Computed values

We ran r2SCAN+rVV10 shifted to the HSE06 gap on PbS (lead sulphide) (space group Pnma) and found that its computed excess of the optical onset over the energy gap is 0.14 eV, its direct absorption onset at α = 10 μm⁻¹ is 2.25 eV, its absorption coefficient at 589 nm from direct transitions is 4.5 per μm and its ideal solar cell efficiency for a 0.5 μm thick absorber with direct absorption only is 23.9 %.

We ran r2SCAN+rVV10 shifted to the HSE06 gap on LaAg₃Cl₆ (lanthanum silver chloride) (space group R3̄) and found that its n(0) is 1.89, its optical permittivity ε_opt is 3.56, its index of refraction at 589 nm is 1.93, its birefringence Δn at long wavelengths is 0.028, its refractive-index anisotropy at 589 nm is 0.031 and its Abbe value is 31.

We ran r2SCAN+rVV10 shifted to the HSE06 gap on Na₃BiPu₂Se₆ (sodium bismuth plutonium selenide) (space group C2/m) and found that its index of refraction at 589 nm for light polarized perpendicular to the ab-plane is 2.39, its refractive index for 589 nm light polarised parallel to the a-axis is 2.61 and its refractive index n_b at 589 nm is 2.64.

When RbAgAc₂F₈ (rubidium silver actinium fluoride) (space group Pmmm) is calculated with r2SCAN + spin-orbit coupling, the valence-band spin splitting Δ_v is 0.00 meV, the spin-splitting parameter α of the valence band is 0.00 eV Å, the energy separation of the spin-split conduction bands is 0.00 meV and the coefficient α of the linear-in-k spin splitting in the conduction band is 0.00 eV Å.

When MnGe₂F₆ (space group C2/c) is calculated with r2SCAN+U, the d_NN(Ge–F) is 1.84 Å and the d_NN(Mn–F) is 2.12 Å.

We ran r2SCAN on CaMnCuC (calcium manganese copper carbide) (space group P4/nmm) and found that its Mn atomic magnetic moment μ(Mn) is 1.90 μ_B and its C atomic magnetic moment μ(C) is -0.14 μ_B.

We ran r2SCAN shifted to the HSE06 gap on RbLiF2 (space group C2/c) and found that its direct absorption onset at α = 1 μm⁻¹ is 8.65 eV, its computed excess of the optical onset over the energy gap is 0.07 eV, its direct absorption onset at α = 10 μm⁻¹ is 9.47 eV, its absorption coefficient at 589 nm from direct transitions is 0.00 per μm and its ideal solar cell efficiency for a 0.5 μm thick absorber with direct absorption only is 0.0 %.

We ran r2SCAN+rVV10 on Hf2Sb2S7 (space group Imm2) and found that its hole effective mass along the b axis is 0.68 m₀, its effective mass of holes in the a direction is 2.2 m₀ and its effective mass of holes in the c direction is 4.1 m₀.

We ran r2SCAN+rVV10 shifted to the HSE06 gap on CsKFe2S4 (space group C2) and found that its refractive index n_b at 589 nm is 2.26, its refractive index at 589 nm nearly normal to the bc plane is 2.32 and its refractive index at 3° from [001] at a wavelength of 589 nm is 2.66.

We ran r2SCAN+U on NaNpO₃ (sodium neptunium oxide) (space group Cc) and found that its mean net atomic charge of Na from Bader analysis is 0.89 e, its mean net atomic charge of Np from Bader analysis is 2.70 e and its mean net atomic charge of O from Bader analysis is -1.20 e.

When the Ni-Pd-Pt compound NiPd₄Pt₂ (space group Cmmm) is calculated with r2SCAN, the formation energy is 0.01 eV per atom.

When Rb2PbZrSe4 (space group P2/m) is calculated with r2SCAN+rVV10, the computed band-gap energy is 0.61 eV.

We ran r2SCAN on Ag₂FeGeS₄ (space group I4̄) and found that its electron occupation of the 4p subshell per germanium atom is 2.1, its electron occupation of the 3p subshell per sulfur atom is 4.8 and its occupied S 3p band center relative to the valence band maximum is -3.81 eV.

When V₆FeSi (vanadium iron silicide) (space group Pm3̄) is calculated with r2SCAN, the mean atomic volume is 12.6 Å3/atom.

We ran r2SCAN on Sr₂ThF₈ (strontium thorium fluoride) (space group I4/mmm) and found that its mean atomic volume is 17.6 Å3/atom.

When YHfAu6 (space group Pmm2) is calculated with r2SCAN, the bulk modulus K is 137 GPa.

When LiAmTi₂O₆ (lithium americium titanium oxide) (space group Pmc2₁) is calculated with r2SCAN, the mean atomic volume is 11.1 Å3/atom.

When BaPrCuTe₃ (barium praseodymium copper telluride) (space group Cmcm) is calculated with r2SCAN+rVV10 shifted to the HSE06 gap, the refractive index for 589 nm light polarised parallel to the a-axis is 3.30, the refractive index n_b at 589 nm is 3.10 and the refractive index along the c axis at 589 nm is 3.39.

When the Ni-Ir-Cu compound Ni₂IrCu (space group P4/mmm) is calculated with r2SCAN, the mean atomic volume is 11.8 Å3/atom.

We ran GW (G0W0@r2SCAN) on BaSrO₂ (barium strontium oxide) (space group P4/mmm) and found that its computed band-gap energy is 4.21 eV.

We ran r2SCAN on 211 MAX phase Nb₂AlC and found that its shear modulus μ is 120 GPa, its elastic modulus is 296 GPa, its Poisson's ratio is 0.23, its density ρ is 6.41 g/cm3, its bulk modulus B is 185 GPa and its Ranganathan–Ostoja-Starzewski anisotropy index is 0.16. Experimentally, it has a shear modulus of 117 GPa, a Young's modulus of 294 GPa (polycrystal), a Poisson's ratio of 0.21 (polycrystal, ultrasonic speeds of sound), a density of 6.34 g/cm³ (polycrystal) and a bulk modulus of 165 GPa (polycrystal, ultrasonic speeds of sound).

We ran r2SCAN on the Eu-Ir compound Eu₄Ir (space group I4₁/amd) and found that its V_zz at the Eu nucleus is -5.82 ×10²¹ V/m², its EFG asymmetry parameter η at the Eu site is 0.86, its Eu quadrupolar coupling magnitude is 127 MHz and its frequency of the uppermost Eu NQR line is 34.4 MHz.

We ran r2SCAN on C14 Laves phase Na₂Ba and found that its elastic stiffness constant C11 is 14.8 GPa, its elastic stiffness constant C12 is 6.5 GPa, its elastic stiffness constant C13 is 4.1 GPa, its elastic stiffness constant C33 is 15.9 GPa and its elastic stiffness constant C44 is 5.0 GPa.

We ran HSE06 on RbErO₂ (rubidium erbium oxide) (space group R3̄m) (remark: 4f levels left out) and found that its computed band-gap energy is 5.13 eV.